Ru2NiPdP2 (P-4m2); DFT (LDA) (remark: doubtful); density of states within about 0.4 eV of the Fermi level 0.513 states/eV per atom
AlC3Ga2Zr6 (C2/m, monoclinic); PET-OMAD-S (machine-learned potential); formation energy -0.77 eV/atom
B2Ba3O12Ti3 (P-62m, hexagonal), (0001) plane strained biaxially by -0.8%; PET-OMat-S+D3(BJ) (machine-learned potential); volume 12.8 Å³/atom [expt.: unstrained B2Ba3O12Ti3 (P-62m): volume 13.03 Å³/atom (diffraction)]
IrSnV (F-43m, cubic); DFT (r2SCAN); density 10.83 g/cm³; mean distance to the nearest neighbour 2.622 Å; lattice constant a 6.055 Å; mean distance from the Sn site to its 4 nearest neighbours 2.622 Å
TiV2MoO6 (R3); r²SCAN+SOC (remark: doubtful); largest spin moment on one atom 1.956 μB; largest orbital moment on one atom, in size 0.049 μB
AsBi2Cd3Sb3Sn3 (Cm, monoclinic); DFT-PBEsol; longitudinal speed of sound in a polycrystal 2.942 km/s; transverse speed of sound in a polycrystal 1.321 km/s; elastic Debye temperature 136.8 K
In6NbSbTe4 (C2/m, monoclinic); AM05; density of states within about 0.4 eV of the Fermi level 0.502 states/eV per atom
BrCl2I3In2Mg2 (Fmmm, orthorhombic); DFT-PBEsol; volume 30.6 Å³/atom
CdHgMgTe3 (Imm2, orthorhombic); DFT-PBEsol (remark: doubtful); mean electronic relative permittivity 9.318; long-wavelength refractive index (mean over directions) 3.053
SnTeS4 (P2/m); BEEF-vdW; lowest optical phonon at the zone centre (negative if imaginary) 50.80 cm⁻¹
SiTaTi (P-62m, hexagonal), with the lattice vectors of ZrTiSi; rev-vdW-DF2; density of states within about 0.2 eV of the Fermi level 0.962 states/eV per atom
AuGaHf (F-43m, cubic), (001) in-plane biaxial strain of +3%, no out-of-plane cell relaxation; DFT (r2SCAN); mean distance to the nearest neighbour 2.744 Å; shortest distance from Hf to its first shell of neighbours 2.744 Å; longest distance from Hf to its first shell of neighbours 2.744 Å